First-principles data

tetragonal CuIn<sub>4</sub>AlSe<sub>8</sub> [P-42m, tetragonal], S incorporated on the Se sublattice (SSe) (next to 1 Al and 2 In), 12.5% S doping
functional: HSE
calculated max. energy gap near E<sub>F</sub>: 1.296 eV
calculated HOMO-LUMO gap: 1.296 eV

chalcopyrite CuAlS<sub>2</sub>, B incorporated on the Al sublattice (BAl), 25% B doping
functional: HSE
calculated max. energy gap near E<sub>F</sub>: 3.069 eV
calculated HOMO-LUMO gap: 3.069 eV
observed: undoped CuAlS2 (I-42d): band gap = 3.45 eV

rhombohedral Cd<sub>7</sub>Se<sub>6</sub>Te [R3m, rhombohedral], Ag incorporated on the Cd sublattice (AgCd) (site 5 of 7), substitution level 1/21
functional: HSE
remark: doubtful
calculated max. energy gap near E<sub>F</sub>: 1.019 eV

rhombohedral K<sub>2</sub>H<sub>6</sub>PbO<sub>6</sub> [R-3, rhombohedral], Sn incorporated on the Pb sublattice (SnPb), substitution level 1/4
functional: DFT-LDA
calculated max. energy gap near E<sub>F</sub>: 2.502 eV
calculated HOMO-LUMO gap: 2.502 eV

monoclinic SrAuSbTe<sub>3</sub> [P2<sub>1</sub>/m, monoclinic], Bi incorporated on the Sb sublattice (BiSb), substitution level 1/4
functional: WC
calculated max. energy gap near E<sub>F</sub>: 0.359 eV
calculated HOMO-LUMO gap: 0.359 eV

orthorhombic CaBiO<sub>2</sub>I [Cmcm, orthorhombic]
functional: DFT-LDA
calculated max. energy gap near E<sub>F</sub>: 2.660 eV
calculated HOMO-LUMO gap: 2.660 eV

Sr4PSbI2 [P2/m], Ge substituting for Sb, 1 in 4
functional: HSE
calculated max. energy gap near E<sub>F</sub>: 0.963 eV
calculated HOMO-LUMO gap: 0.963 eV
total magnetization of the cell: 1 μB
maximum local spin moment: 0.463 μB

monoclinic Zr<sub>5</sub>S<sub>2</sub>Se<sub>8</sub> [C2/m, monoclinic], neutral Se vacancy (VSe) (site 4 of 4), 30-atom supercell
functional: HSE06+D3(BJ)
remark: doubtful: the moment doesn't fit the electron count, so bands are partly filled on this k-mesh
calculated max. energy gap near E<sub>F</sub>: 0.660 eV
calculated HOMO-LUMO gap: 0.000 eV
total magnetization of the cell: 1 μB
maximum local spin moment: 0.312 μB

orthorhombic CaSc<sub>2</sub>SiN<sub>4</sub> [Cmcm, orthorhombic], S incorporated on the N sublattice (SN) (next to 1 Si), substitution level 1/16
functional: r²SCAN
calculated max. energy gap near E<sub>F</sub>: 1.651 eV
calculated HOMO-LUMO gap: 0.000 eV

Mg4Zn3O7 [R3]
functional: HSE
calculated max. energy gap near E<sub>F</sub>: 4.389 eV
calculated HOMO-LUMO gap: 4.389 eV

orthorhombic RbPb<sub>2</sub>Br<sub>5</sub> [Fmmm, orthorhombic], Bi incorporated on the Pb sublattice (BiPb), substitution level 1/8
functional: MS1
calculated max. energy gap near E<sub>F</sub>: 2.526 eV
calculated HOMO-LUMO gap: 0.000 eV
observed: undoped RbPb2Br5 (tetragonal layered, I4/mcm): optical gap = 3.51 eV (powder, optical absorption spectroscopy)

α-K<sub>2</sub>Bi<sub>8</sub>Se<sub>13</sub>, As incorporated on the Se sublattice (AsSe) (site 4 of 7), substitution level 1/26
functional: r²SCAN
calculated max. energy gap near E<sub>F</sub>: 0.952 eV
calculated HOMO-LUMO gap: 0.000 eV
observed: undoped K2Bi8Se13 (β, P21/m): optical gap = 0.59 eV (infrared absorption)